First-principles data

Crystal, Symmetry, System, Theory, Remark, Result, experimental value
HfWTi3C5, "R3m, #160", "-1.5% biaxial strain in (0001), no Poisson relaxation", PBE, -, density of states N(E) averaged over approximately EF ± 0.2 eV 0.220 states/eV per atom; strain energy 10.33 meV atom⁻¹; mean in-plane stress σ∥ (positive = tensile) -10.51 GPa, -
HfNbO4, "P21, #4", -, r²SCAN, -, V/N 11.1 Å3/atom, -
Ta3Ir2Co6Al, Cm, at 3 GPa, PBEsol, -, longest Ta bond length in the first coordination shell 3.161 Å; volumetric strain -1.084 %, -
TaNb5P6, "Imm2, #44", (010)-plane biaxial strain: +1.2%, PBE, -, density of states N(E) averaged over approximately EF ± 0.4 eV 0.267 states/eV per atom; strain energy 4.200 meV atom⁻¹; mean in-plane stress σ∥ (positive = tensile) 3.635 GPa, -
trigonal Te, -, -, PBE+D3(BJ), -, V/N 32.0 Å3/atom, volume = 33.77 Å³/atom (diffraction)
In4Te2SeS, "P3m1, #156", -, CHGNet 0.3.0+D3(BJ) (machine-learned potential), doubtful: it relaxed to a cell whose proportions differ from the given one's by over 8%, V/N 31.0 Å3/atom, -
W3AlMo2N6, "Cm, #8", "+1.5% shear, axes [001] and [010]", PET-MAD-S 1.6 (machine-learned potential), -, strain energy 1.328 meV atom⁻¹; τ_shear 2.867 GPa, -
TlPO3, P-421c, +1% uniaxial strain along [001], PBEsol, -, hole eff. mass (directional harmonic avg.) 1.270 m_e; strain energy 0.015 meV atom⁻¹; axial stress under uniaxial loading (tensile positive) 0.191 GPa, -
Pb2LaTaO6, "Pmm2, #25", -, SevenNet-0 (machine-learned potential), -, formation energy per atom -2.30 eV atom⁻¹, -
monoclinic ZrO2, P21/c, -1% biaxial strain in the (001) plane, PBE, doubtful, hole eff. mass (directional harmonic avg.) 2.748 m_e, -
Cu2AuAl, "Fm-3m, #225", at 5 gigapascals, PBEsol, -, density of states N(E) averaged over approximately EF ± 0.2 eV 0.253 states/eV per atom; ⟨vF⟩ 12.59 10⁵ m/s, -
FePtNi2, "Pmma, #51", -, AM05, doubtful: it includes the strain energy of another functional's geometry, formation energy per atom -0.13 eV atom⁻¹, -
In3P2As, P3m1, +1% biaxial strain in the (0001) plane, LDA, -, lattice strain perpendicular to the (0001) planes -0.553 %, -
1T-NiTe2, -, -1% strain applied along the [0001] axis, LDA, -, calculated band gap Eg 0.00 eV, "unstrained NiTe2 (P-3m1): band gap = 0 eV (a metal, no gap)"
CoFe, "R-3m, #166", initial symmetry R-3m, PBE, -, formation energy per atom 0.07 eV atom⁻¹, -
rock-salt ZrC, "Fm-3m, #225", -, PBE, -, elastic constant C44 153.1 GPa; Poisson's ratio (Voigt–Reuss–Hill average) 0.205; longitudinal wave speed cL in a polycrystal 8.195 km/s; shear sound speed (polycrystalline) 4.992 km/s; Debye temperature derived from elastic moduli 696.8 K, "C44 = 159 GPa (rock salt, single crystal), Poisson's ratio = 0.2 (single crystal, 298 K), longitudinal speed of sound = 8.24 km/s (298 K), Debye temperature = 700 K (from elastic constants, per gram-atom basis, average or preferred value)"
BaH2, Pnma, -1.2% uniaxial strain along [100], PBEsol, -, calculated min. direct gap 3.114 eV, -
Ba2SrPbHf4O12, "I4/mmm, #139", -2.4% axial strain along [100] at fixed cross-section, PET-OMat-S (machine-learned potential), -, strain energy 7.761 meV atom⁻¹; axial stress under uniaxial loading (tensile positive) -7.301 GPa, -
MoTe2, -, sheet, LDA, -, electron affinity 3.94 eV, -
ScAlO3, "R3c, #161", "+3% biaxial strain in (0001), no Poisson relaxation", PBEsol, -, strain energy 27.75 meV atom⁻¹; mean in-plane stress σ∥ (positive = tensile) 14.72 GPa, -
2H-WS2, -, -, GFN1-xTB (tight binding), doubtful: it relaxed to a cell whose proportions differ from the given one's by over 8%, V/N 17.1 Å3/atom, volume = 17.68 Å³/atom (diffraction)
ScBi2FeO6, R3, -0.75% uniaxial strain along [0001], SCAN, not the ground state, total magnetic moment per atom 0.50 μB per atom, -
LaBiAl2O6, P-3m1, -, PBE, -, calculated density 6.125 g cm⁻³; mean distance to the closest neighbouring atom 1.977 Å; a 3.656 Å; unit-cell edge length c 11.66 Å; mean distance d_avg of the 6 nearest atoms from the Bi site 2.389 Å, -
NiSi, "Fm-3m, #225", -, PBE, -, V/N 13.3 Å3/atom, NiSi (Pnma): volume = 12.10 Å³/atom (diffraction)
InGaAsSb, "P3m1, #156", -, LDA, -, a 4.246 Å; unit-cell edge length c 7.062 Å; calculated density 5.741 g cm⁻³; mean distance to the closest neighbouring atom 2.580 Å; smallest first-neighbour distance of indium 2.602 Å; longest In bond length in the first coordination shell 2.703 Å, -
ordered Ga0.5Al1.5O3, "R3, #146", (0001)-plane biaxial strain: +1.6%, CHGNet 0.3.0 (machine-learned potential), -, V/N 9.2 Å3/atom, -
MgHg2O3, Cmc21, -, MACE-MPA-0 (machine-learned potential), -, lowest ω_opt(Γ) (< 0 if imaginary) 37.46 cm^-1, -
Cd3HgSTe3, "Pm, #6", -, PBEsol, -, formation energy per atom -0.34 eV atom⁻¹, -
xenotime YPO4, -, "+4.5% shear, axes [100] and [001]", HSE06@PBE, -, calculated band gap Eg 7.96 eV, "unstrained YPO4 (I41/amd): optical gap = 8.55 eV (powder, 7 K, exciton peak in VUV luminescence excitation spectrum)"
Ge2STe, Pm, -0.8% biaxial strain in the (100) plane, PBE, -, a 4.396 Å; unit cell dimension b 3.972 Å; unit-cell edge length c 5.973 Å; calculated density 4.891 g cm⁻³; mean distance to the closest neighbouring atom 2.560 Å; smallest first-neighbour distance of tellurium 2.836 Å, -
WMoN2, P63/mmc, +0.75% biaxial strain in the (0001) plane, PBE, without LO-TO splitting, highest Γ-point phonon frequency 549 cm^-1, -
LaMnCrGe2, I-4m2, -, PET-OMat-S (machine-learned potential), not the ground state, elastic constant C44 65.99 GPa; Poisson's ratio (Voigt–Reuss–Hill average) 0.221; longitudinal wave speed cL in a polycrystal 4.622 km/s; shear sound speed (polycrystalline) 2.768 km/s; Debye temperature derived from elastic moduli 342.2 K, -